Ge₂SiC (R3̄m) (at 1.5 GPa) was studied in rev-vdW-DF2, where its N(E) within ~0.2 eV of EF equals 0.239 states/eV per atom.
Within DFT (r2SCAN), MnLiKCl₆ (P312) (remark: doubtful) is found to have a harmonic average of the effective mass of holes over crystal directions of 4.355 m_0.
Within r2SCANh, La₂C₂As₄ClF (Pm) is found to have a theoretical band gap Eg of 0.8 eV.
Within HSE06+BSE, HAlSeO₅ (C2/c) (on the lattice of HAlSO5) is found to have an EB of the lowest-lying direct exciton of 1.369 eV and a n_BSE(589 nm) of 1.763.
PtSi2O4 (P21/c) (-3% uniaxial strain along [100]) was studied in rev-vdW-DF2, where its atomic volume equals 11 Å³/atom.
rock salt TiN (Fm3̄m) was studied in DFT-PBEsol (remark: without LO-TO splitting), where its highest optical phonon frequency at Γ equals 535 1/cm.
Cd₃PbS₃Se (R3m) was studied in hybrid DFT (HSE06), where its a-axis lattice constant equals 4.252 angstrom, its c-axis lattice parameter equals 43.95 angstrom, its density equals 5.208 g/cm3, its avg. NN distance rNN equals 2.606 angstrom, its shortest Cd–neighbor distance in the first coordination shell equals 2.563 angstrom and its maximum distance from Cd to its first-shell neighbors equals 2.640 angstrom.
SrNaSb (P6₃/mmc) was studied in SCAN+rVV10, where its ΔEf equals -0.9 eV/atom.
PtZr₆Se₂ (P6̄2m) was studied in DFT-PBEsol, where its atomic volume equals 20 Å³/atom.
baddeleyite-type TiO2 (P21/c) (on the lattice of VO2) was studied in DFT (r2SCAN), where its theoretical band gap Eg equals 2.5 eV. As measured, unstrained TiO2 (I41/amd) has a band gap of 3.4 eV.
TiRb₂Cl₅ (P4/mmm) was studied in DFT-PBEsol, where its atomic volume equals 30 Å³/atom.
NiGe (C2/m) (+1.5% biaxial strain in the (001) plane, other dimensions held) was studied in MACE-MPA-0 (machine-learned potential), where its strain energy per atom equals 5.390 meV per atom and its mean in-plane stress σ∥ (positive = tensile) equals 4.046 GPa.